Computed values

Ti6Al2C in P-62m, on the lattice of Ti6Ga2C by HSE06 hybrid DFT -> computed electronic band gap 0.00 eV
α-copper gallium oxide, +0.5% biaxial strain parallel to (10-10) by HSE06 hybrid DFT -> computed electronic band gap 2.37 eV; vs experiment: unstrained CuGaO2 (R-3m): band gap = 2.55 eV (powder, optical absorption)
face-centered cubic palladium, -0.8% strain applied along the [111] axis by optB88-vdW -> ρλ figure of merit for basal-plane transport 4.519 10⁻¹⁶ Ω m², ρλ along the c-axis 4.057 10⁻¹⁶ Ω m², strain-induced change in total energy 0.478 meV per atom, uniaxial stress (tension positive) -1.332 GPa
orthorhombic Cu2SiTe3 in Imm2, #44 by HISS (remark: doubtful) -> computed electronic band gap 0.30 eV
LuYTl2Te3S in Pm, on the lattice of LaYTl2Te3S by HSE06 hybrid DFT -> computed Eg^dir 1.895 eV
tetragonal Sc2Co in I4/mcm, #140 by r2SCAN meta-GGA -> mean density of states in a window of roughly ±0.2 eV centred on EF 1.107 states/eV per atom
ilmenite CoVO3 in R-3, #148 by r2SCAN meta-GGA -> mean density of states in a window of roughly ±0.2 eV centred on EF 0.498 states/eV per atom, degree of spin polarisation around EF 98.53 %, largest local spin magnetic moment μ_spin 2.517 μ_B
trigonal Cd2HgZnTe4 in P3m1, #156 by Stillinger-Weber (force field) -> lowest Γ-point phonon frequency excluding acoustic modes (imaginary reported as negative) 31.13 cm⁻¹